Computed values

Ti3Pt3GeSi2 (space group P-62m)
functional: PBEsol
formation energy from the elements: -0.95 eV atom⁻¹

Ni3AgBi (space group P-6m2)
functional: LDA
formation energy from the elements: 0.42 eV atom⁻¹

Ge8S3Se4Te (space group Pm)
functional: rev-vdW-DF2
a: 8.768 angstrom
lattice parameter b: 3.857 angstrom
unit cell dimension c: 10.98 angstrom
ρ: 5.012 g/cc
average nearest-neighbor distance: 2.533 angstrom
∠(a, c) of the conventional cell: 90.33 degrees

GaAl5P3As3 (space group Cm)
functional: HSE06@PBE
calculated minimum direct band gap: 2.356 eV

Hf2S3Se (space group P3m1)
functional: r2SCAN
calculated band gap: 0.87 eV

SrAl2TiO6 (space group R32)
functional: PW91
formation energy from the elements: -2.83 eV atom⁻¹

CSi7 (space group R3m)
functional: r2SCAN
remark: without LO-TO splitting
highest optical phonon frequency at Γ: 738 cm^-1

rhombohedral BaTiO3 (space group R3m)
functional: rigid-ion Morse (force field)
remark: doubtful; without LO-TO splitting
highest optical phonon frequency at Γ: 645 cm^-1
experimental value: highest zone-centre phonon 522 cm⁻¹ (single crystal, Raman scattering)

ordered CuIn0.5Ga0.5O2 (space group P-3m1)
functional: RPBE
elastic stiffness c33: 333.7 GPa
elastic stiffness c44: 17.65 GPa
ν (Hill average): 0.358
longitudinal wave speed cL in a polycrystal: 5.292 km s⁻¹
shear sound speed (polycrystalline): 2.486 km s⁻¹
Debye temperature derived from elastic moduli: 351.9 K

LuInGa2O6 (space group R3), on the lattice of ScInGa2O6
functional: PBEsol
average nearest-neighbor distance: 1.966 angstrom
average distance from the Lu site to its 6 nearest neighbors: 2.193 angstrom

ScZnInO4 (space group R3m), +2.25% biaxial strain in the (11-20) plane, other dimensions held
functional: PBEsol
remark: doubtful: two programs disagree under PBEsol
strain-induced change in total energy: 11.98 meV per atom

AlCNi3 (space group Pm-3m)
functional: r2SCAN
mean density of states in a window of roughly ±0.2 eV centred on EF: 0.389 states/eV per atom

ordered Ge0.5Si0.5P (space group Cm)
functional: PBEsol
d_min(Si–first shell): 2.313 angstrom
distance from silicon to the furthest atom in its first coordination sphere: 2.434 angstrom

ordered Mg0.375Zn0.625O (space group Pm), +1.5% shear strain between [001] and [010]
functional: PBE0@PBE
calculated band gap: 4.01 eV

WMoTe4, sheet, +1% biaxial strain in its plane
functional: PET-OMat-S (machine-learned potential)
strain-induced change in total energy: 2.221 meV per atom
mean in-plane stress (σxx + σyy)/2 (negative in compression): 0.941 N/m

half-Heusler LuAuSn
functional: PBEsol
volume per atom: 23.5 Å3/atom
experimental value: volume 23.58 Å³/atom (diffraction)

ordered Hf0.25Zr0.5Ti0.25O2 (space group Pmm2)
functional: PBE
a: 3.564 angstrom
lattice parameter b: 3.567 angstrom
unit cell dimension c: 10.54 angstrom
ρ: 6.650 g/cc
average nearest-neighbor distance: 2.031 angstrom

Zr2SSe2Te (space group P3m1)
functional: LDA
remark: doubtful: it includes the strain energy of another functional's geometry
formation energy from the elements: -1.17 eV atom⁻¹

PbGePBr (space group Pmn21), -1% biaxial strain in the (010) plane
functional: rev-vdW-DF2
strain-induced change in total energy: 1.248 meV per atom
average in-plane normal stress (+ tensile, − compressive): -0.780 GPa

ordered SrHf0.5Zr0.5O3 (space group P4/mmm)
functional: TPSS
calculated band gap: 3.58 eV

ScTaO4 (space group Cmc21)
functional: r2SCAN
remark: doubtful
direction-averaged hole mass mh (harmonic mean): 1.481 mₑ

Bi2STe2 (space group R3m), at 4.5 GPa
functional: PBE+D3(BJ)
a: 4.162 angstrom
unit cell dimension c: 27.95 angstrom
ρ: 8.375 g/cc
average nearest-neighbor distance: 2.922 angstrom
d_min(Te–first shell): 2.985 angstrom
distance from tellurium to the furthest atom in its first coordination sphere: 3.217 angstrom
experimental value: Bi2STe2 (tetradymite, R-3m) at ambient pressure: density 7.581 g/cm³ (natural mineral)

2H-silver indium oxide, -3% biaxial strain in the (0001) plane
functional: PBE
a: 3.239 angstrom
unit cell dimension c: 12.93 angstrom
ρ: 7.198 g/cc
average nearest-neighbor distance: 2.122 angstrom
d_min(O–first shell): 2.101 angstrom
distance from oxygen to the furthest atom in its first coordination sphere: 2.186 angstrom

cubic tungsten trioxide
functional: PBEsol
volume per atom: 13.8 Å3/atom
experimental value: WO3 (P21/c): volume 13.24 Å³/atom (diffraction)

Tl4C3 (space group R-3m)
functional: SCAN
calculated band gap: 0.00 eV

ScVIr6B (space group F-43m), on the lattice of ScNbIr6B
functional: PBE
average nearest-neighbor distance: 2.255 angstrom
average distance from the V site to its 12 nearest neighbors: 2.843 angstrom

HfSnO4 (space group P-4m2)
functional: GW (G0W0 from LDA)
calculated band gap: 3.11 eV

C11b niobium disilicide (space group I4/mmm), -0.5% biaxial strain in the (001) plane
functional: PBE
calculated band gap: 0.00 eV
experimental value: unstrained NbSi2 (P6222): band gap 0 eV (a metal, no gap)

ordered AlP0.5Sb0.5 (space group R3m), +0.5% biaxial strain in the (0001) plane
functional: LDA
lowest zone-center optical phonon frequency (negative if imaginary): 75.09 cm^-1

copper aluminum oxide (space group P4mm)
functional: PBE
ρ: 4.630 g/cc
average nearest-neighbor distance: 1.952 angstrom
a: 3.642 angstrom
unit cell dimension c: 3.313 angstrom
average distance from the Al site to its 4 nearest neighbors: 1.822 angstrom
experimental value: CuAlO2 (rhombohedral, R-3m): density 5.104 g/cm³ (X-ray)

TiVC (space group R3m)
functional: PBE
elastic stiffness c13: 110.9 GPa
elastic stiffness c33: 247.8 GPa
elastic stiffness c44: 18.77 GPa
free-carrier plasma energy averaged over all directions: 4.119 eV
Drude ħω_p (ab-plane component): 3.976 eV
intraband plasma frequency ωp (E ∥ c): 4.389 eV

SnTeClI (space group Cm)
functional: PBE+D3(BJ)
average distance from the Te site to the atoms in its nearest-neighbour shell: 2.894 angstrom